Computed values

DFT-PBEsol predicts that Mg3Sn2S2 [R-3m] has a formation energy per atom of -0.4 eV/atom.
MACE-MPA-0 (machine-learned potential) predicts that niobium tungsten germanide (NbWGe4) [P4/mmm] (remark: without LO-TO splitting) has a highest-frequency Γ mode without LO–TO splitting of 253 1/cm.
DFT-PBE predicts that cubic strontium chloride has an atomic volume of 29 Å³ per atom. Experiment gives it a volume of 28.30 Å³/atom (diffraction).
DFT-PBEsol predicts that Al3PN2 [I-4m2] (remark: doubtful: the gap is so narrow that the bands may be crossed or inverted) has a calculated electronic band gap of 0.1 eV.
WC+SOC predicts that CuAl2-type In2Ag (at 2 GPa) has a DOS within ~0.2 eV of EF of 0.381 states/eV per atom.
PET-OMAD-S (machine-learned potential) predicts that W2CSi [P-6m2] has an atomic volume of 12 Å³ per atom.
DFT-PBEsol predicts that Ti2AlC MAX phase [P63/mmc] (+1% biaxial strain in the (0001) plane) has a perpendicular strain ε⊥ along the (0001) normal of -0.445 %.
PET-OMAD-S (machine-learned potential) gives wurtzite cadmium sulfide an atomic volume of 25 Å³ per atom. When it is measured, the volume is 25.12 Å³/atom (diffraction).
DFT-PBEsol predicts that Cd4Te3S [Cm] has a me* of 0.06 mₑ.
PET-OMat-S (machine-learned potential) gives ordered W0.625Mo0.375 [R32] a K0 of 261 GPa.
DFT-r2SCAN gives ordered W0.25Mo0.75 [P2/m] a formation energy per atom of 0.0 eV/atom.
PBEsol+SOC gives aluminum antimonide (-1.5% uniaxial strain along [001]) an elastic strain energy of 1.102 meV/atom and a uniaxial stress (tension positive) of -0.770 GPa.
DFT-PBE predicts that B1 barium telluride has a K0 of 29 GPa. Experiment gives it a bulk modulus of 35.8 GPa.
EAM (force field) gives TaMo2 [P-3m1] a VRH shear modulus G of 103.3 GPa, a Young's modulus (Voigt–Reuss–Hill average) of 271.8 GPa, an elastic stiffness constant C11 of 384.2 GPa, an elastic stiffness constant C12 of 174.5 GPa, an elastic stiffness constant C13 of 173.7 GPa and an elastic stiffness constant C33 of 394.3 GPa.
DFT-PBEsol gives lead zinc selenide (PbZnSe2) [P-4m2] a softest optical mode frequency at q = 0 (negative if unstable) of 36.35 1/cm.
PET-OMAD-S (machine-learned potential) predicts that potassium fluoride [Fm-3m] (at 10 GPa) has a VRH shear modulus G of 23.65 GPa, a Young's modulus (Voigt–Reuss–Hill average) of 64.30 GPa, an elastic stiffness constant C11 of 173.0 GPa, an elastic stiffness constant C12 of 28.03 GPa, an elastic stiffness constant C44 of 8.52 GPa and an isotropic Poisson ratio (VRH) of 0.360. Measurements on KF (Fm-3m) at ambient pressure find a shear modulus of 16.4 GPa, a Young's modulus of 41 GPa, a C11 of 65.6 GPa (single crystal, 300 K) and a Poisson's ratio of 0.28. Measurements on KF (NaCl type, Fm-3m) at ambient pressure find a C12 of 14.6 GPa (single crystal, 298 K). Measurements on KF (cubic, Fm-3m) at ambient pressure find a C44 of 12.5 GPa (single crystal, 298 K).
revPBE+D3(BJ) predicts that β-silicon carbide (+1% uniaxial strain along [110]) has a reciprocal of the direction-averaged inverse hole effective mass of 0.501 mₑ, an elastic strain energy of 1.440 meV/atom and a uniaxial stress (tension positive) of 4.588 GPa. Measurements on unstrained SiC (3C, F-43m) find a hole mass of 0.45 m_e.
GW (G₀W₀@PBE) gives perovskite potassium zinc fluoride a calculated min. direct gap of 8.873 eV.
DFT (LDA) gives GaAlBAs3 [P3m1] (+2% biaxial strain in the (11-20) plane) an atomic volume of 20 Å³ per atom.
DFT-PBEsol predicts that antiperovskite potassium auride oxide (-0.5% biaxial strain in the (001) plane) has a VRH shear modulus G of 12.93 GPa, a Young's modulus (Voigt–Reuss–Hill average) of 32.38 GPa, an elastic strain energy of 0.257 meV/atom, an avg. in-plane stress (+ = tension) of -0.267 GPa and an isotropic Poisson ratio (VRH) of 0.253.
PET-MAD-S 1.6 (machine-learned potential) gives CuAu-ordered GaAlN2 [P-4m2] (-0.5% biaxial strain in the (001) plane) an elastic strain energy of 0.494 meV/atom and an avg. in-plane stress (+ = tension) of -1.461 GPa.
DFT-PBEsol predicts that θ-tantalum nitride [P-6m2] has an elastic stiffness constant C33 of 861.6 GPa, an elastic stiffness constant C44 of 256.7 GPa, an isotropic Poisson ratio (VRH) of 0.215, a longitudinal sound velocity vl (polycrystalline) of 6.820 km s⁻¹, a polycrystalline shear wave velocity of 4.110 km s⁻¹ and a Debye characteristic temperature from elastic data of 615.5 K.
PET-OMAD-S (machine-learned potential) predicts that fluorite-type cobalt disilicide [Fm-3m] has a longitudinal sound velocity vl (polycrystalline) of 7.756 km s⁻¹, a polycrystalline shear wave velocity of 4.057 km s⁻¹ and a Debye characteristic temperature from elastic data of 582.3 K. In the lab, it shows a Debye temperature of 510 K.
DFT-PBE gives B2 AuMg [Pm-3m] a DOS within ~0.2 eV of EF of 0.280 states/eV per atom, a ⟨vF⟩ of 12.98 10⁵ m/s, a direction-averaged Drude plasma frequency of 8.823 eV and a ρ × λ (directional average) of 8.772 10⁻¹⁶ Ω m².